Compound; Symmetry; System; Theory; Remark; Result; lab value
CuPtSb; F4̄3m, #216; neutral vacant Pt site (Vac_Pt), 24-atom cell, from the pure elements; PET-OMAD-S (machine-learned potential); -; formation energy 0.99 eV; -
Ba2CuO3; Immm; Pd substituting for Cu, 1 in 5; r2SCAN meta-GGA; -; "unit-cell edge length a 3.810 Å; cell length b 4.115 Å; lattice constant c 13.11 Å; average bond length at the dopant site (4 nearest neighbors) 2.069 Å; relative change in mean atomic volume 0.649 %"; -
RaAgPoF(1 0 0); P4/nmm, #129; 9.4 Å film; N12; -; VBM depth below vacuum 3.27 eV; -
PtNb₂S₄Se₂; C2/m, #12; two-dimensional crystal, 1 layer; HSE06+D3(BJ); -; work function Φ 5.43 eV; -
Ba₃LaAg₄(1 1 0); P4/mmm, #123; 8.3 Å film; DFT (PBEsol); -; surface formation energy 0.57 J/m²; -
Cu₂ZnSiS₂Se₂; Fmm2, #42; Ga-on-Si substitution (Ga_Si), 1 in 4; PET-OMat-S (machine-learned potential); -; ΔE_sub -0.42 eV; -
FeRhAl₂; P4/mmm, #123; -; MACE-MPA-0 (machine-learned potential); -; K_0 195 GPa; -
CaCo2Sb2; I4/mmm; -; DFT (PBEsol); -; net spin moment 0.26 μB/atom; -
BaSr₂Cu₃As₃; R32, #155; -; PET-MAD-S 1.6 (machine-learned potential); -; "Voigt–Reuss–Hill shear modulus 36.29 GPa; Young's modulus (Voigt–Reuss–Hill average) 89.93 GPa; frequency of the highest optical mode at Γ in the computed cell 212.8 cm-1; ΔH_mix relative to SrCuAs (P6̄m2) and BaCuAs (P6̄m2) 8.772 meV per atom; Poisson's ratio (Voigt–Reuss–Hill average) 0.239; longitudinal wave speed c_L in a polycrystal 4.300 km s⁻¹"; -
Sc₃GeTe₂; C2/c, #15; -; HLE17; -; density of electronic states g(E) within roughly 0.4 eV on either side of the Fermi level 0.530 states/eV per atom; -
monoclinic europium diiodide; -; -; DFT (PBEsol); -; "unit-cell edge length a 7.432 Å; cell length b 8.105 Å; lattice constant c 7.768 Å"; a = 7.64, b = 8.26, c = 7.88 Å (X-ray diffraction, on the paper's own axes)
Mg₂Cd₄Se₃Te₃; Cm, #8; neutral vacant Mg site (Vac_Mg) (next to 3 Se and 1 Te), 36-atom cell, from the pure elements; HSE06 hybrid DFT; doubtful: it includes the strain energy of another functional's geometry; formation energy 5.18 eV; -
LaMn₆Sn₄Ge₂(101̄1); P6/mmm, #191; 4.1 Å film; DFT-LDA; -; net spin moment 1.47 μB/atom; -
BaCaAu₂As₂(112̄0); P3̄m1, #164; 4.5 Å film; HSE06 hybrid DFT; -; E_vac − E_CBM 2.70 eV; -
Nb₂NiSi₂; Immm, #71; vanadium-on-Nb substitution, 12.5% V; DFT (PBEsol); -; density of electronic states g(E) within roughly 0.4 eV on either side of the Fermi level 0.387 states/eV per atom; -
Cd₃Zn₃Te₂S₂Se₂; Cm, #8; -; r2SCAN meta-GGA; -; atomic volume 26.4 Å3/atom; -
HgZn₃S₄; Amm2, #38; -; DFT (PBEsol); -; E_f -0.63 eV/atom; -
Mg₂AuIn; P4/mmm, #123; Ca-on-Mg substitution (Ca_Mg), 1 in 16; MS-B86bl; doubtful: it includes the strain energy of another functional's geometry; ΔE_sub -0.21 eV; -
WMo₃S₂Te₆; Imm2, #44; Br-on-Te substitution (Br_Te) (next to 3 Mo), 1 in 12; rVV10; -; "calculated largest gap near E_F 0.341 eV; calculated energy gap between occupied and unoccupied states 0.000 eV"; -
Ti2Ni-type Hf₂Pt; -; Zr-on-Hf substitution (Zr_Hf) (14-fold site), 1 in 16; BLYP; doubtful: it includes the strain energy of another functional's geometry; ΔE_sub 0.03 eV; -
Rh2AsBi; P21/c; neutral As-on-Bi antisite, 32-atom cell, from the pure elements; PET-OMat-S (machine-learned potential); -; formation energy -0.08 eV; -
AgCu₃Al₃(112̄0); R3m, #160; 6.9 Å film; HSE06 hybrid DFT; doubtful: it includes the strain energy of another functional's geometry; surface formation energy 1.05 J/m²; -
CaPtH₄(1 0 0); Immm, #71; 5.8 Å film; r2SCAN meta-GGA; -; VBM depth below vacuum 5.04 eV; -
lithium hydroxide; P4/nmm, #129; neutral vacant O site (Vac_O), 24-atom cell, from the pure elements; N12; doubtful: it includes the strain energy of another functional's geometry; formation energy 4.38 eV; -